DFT results

| compound | symmetry | system | functional | superconducting temperature by isotropic Eliashberg theory [K] | observed |
|---|---|---|---|---|---|
| cubic CaIn$_{7}$ | Fm-3m | - | isotropic Eliashberg theory in PBEsol | 3.2 | - |
| SrCaZn2 | Pmc21 | - | isotropic Eliashberg theory in r2SCAN | 0.2 | - |
| monoclinic Sc$_{5}$ZrN$_{6}$ | C2/m | - | isotropic Eliashberg theory in r2SCAN | 0.0 | - |
| Tb3Ag3Ga8 | Immm | - | isotropic Eliashberg theory in r2SCAN | 0.0 | - |
| hexagonal InZr$_{3}$N$_{2}$ | P6$_{3}$/mmc | - | isotropic Eliashberg theory in r2SCAN | 6.4 | - |
| V-phase Sc$_{2}$AlSi$_{2}$ | - | - | isotropic Eliashberg theory in r2SCAN | 0.0 | - |
| hexagonal ScCuSi | P-62m | - | isotropic Eliashberg theory in r2SCAN | 0.0 | - |
| monoclinic ScTi$_{4}$N$_{5}$ | C2/m | spin-orbit: if heavy | isotropic Eliashberg theory in r2SCAN | 5.9 | - |
| cubic Sr$_{3}$Nb$_{4}$O$_{12}$ | Im-3 | - | isotropic Eliashberg theory in r2SCAN | 0.0 | - |
| orthorhombic NbRhSi | Pnma | - | isotropic Eliashberg theory in PBEsol | 0.0 | - |
| orthorhombic Nb$_{2}$BN | Cmcm | - | isotropic Eliashberg theory in r2SCAN | 3.4 | - |
| orthorhombic CuS | - | - | isotropic Eliashberg theory in r2SCAN | 0.0 | superconducting temperature 1.6 K |